CmS2 (P21/m, No. 11) was studied in PBEsol+D4, where its largest spin moment on one atom equals 6.498 μB.

Experiment gives unstrained Ni0.5Pt0.5 (alloy, Fm-3m) a saturation moment per atom of 0.22 μB (average moment per atom). Within DFT (r2SCAN), NiPt (P2/m, No. 10) ([001] axis strained uniaxially by +3%) is found to have a net moment of 0.6 μB per atom.

Within DFT-LDA, CsAgPdSe2 (Imm2) (on the lattice of CsKPdSe2) is found to have a density of states within about 0.2 eV of the Fermi level of 0.054 states/eV per atom.

Within DFT (PBEsol), Ga4AlN2As3 (R3m, No. 160) is found to have a density of states within about 0.2 eV of the Fermi level of 0.072 states/eV per atom.

Mg2Cd5STe6 (Cm, No. 8) ([010] axis strained uniaxially by -1%) was studied in PET-OMAD-S (machine-learned potential), where its energy relative to the unstrained cell equals 0.402 meV/atom and its uniaxial stress, positive in tension equals -0.392 GPa.

Within MACE-MPA-0 (machine-learned potential), La2Co4InGa3 (P-4m2) (-0.5% uniaxial strain along [001]) is found to have a volume of 18 Å³ per atom.

CoCu4Al2 (I4mm, No. 107) was studied in DFT (r2SCAN), where its net moment equals 0.3 μB per atom.

Within HSE06+D3, In5GaSe6 (Cm, No. 8) (-1% isotropic strain within the (001) plane) is found to have a theoretical band gap of 1.5 eV.

In the lab, TiPdSi (Pnma) shows a = 6.324, b = 3.779, c = 7.394 Å (quoted from experiment, on the paper's own axes). Within DFT (r2SCAN), TiPdSi (Pnma, No. 62) is found to have a lattice constant a of 6.335 Å, a lattice constant b of 3.767 Å, a lattice constant c of 7.391 Å, a density of 6.869 g/cm³, a mean distance to the nearest neighbour of 2.482 Å and a shortest distance from Pd to another atom of 2.407 Å.

Ti5In2Sn (I4/mmm, No. 139) was studied in MS2, where its density of states within about 0.2 eV of the Fermi level equals 0.996 states/eV per atom.

Within hybrid DFT (HSE06), PtF4 (I41md, No. 109) ([110] axis strained uniaxially by +0.75%) is found to have a theoretical band gap of 3.4 eV.

Within DFT (r2SCAN), RePt3 (P63/mmc, No. 194) is found to have a lowest optical phonon at the zone centre (negative if imaginary) of 63.47 cm⁻¹.

Rb3NiO2 (P42/mnm, No. 136) (without spin polarization) was studied in PBEsol+U (remark: doubtful: it includes the strain energy of another functional's geometry), where its energy relative to the ferromagnetic start equals 1376 meV per Ni atom.

Ti2FeCu (P4/mmm, No. 123) was studied in hybrid DFT (HSE06), where its elastic constant C13 equals 138.3 GPa, its elastic constant C33 equals 223.9 GPa, its elastic constant C44 equals 88.76 GPa, its Poisson's ratio (Hill average) equals 0.301, its longitudinal speed of sound in a polycrystal equals 6.468 km/s and its transverse speed of sound in a polycrystal equals 3.452 km/s.

Within DFT (r2SCAN), CaIn2SiO6 (Cc, No. 9) (pressure: 4 GPa) is found to have a lattice constant a of 10.68 Å, a lattice constant b of 8.968 Å, a lattice constant c of 5.528 Å, a density of 5.197 g/cm³, a mean distance to the nearest neighbour of 1.889 Å and a shortest distance from O to its first shell of neighbours of 1.611 Å.

Within TM, Li2NbVS4 (P-6m2, No. 187) (remark: doubtful: the cell isn't fully relaxed) is found to have an energy of formation of -1.4 eV per atom.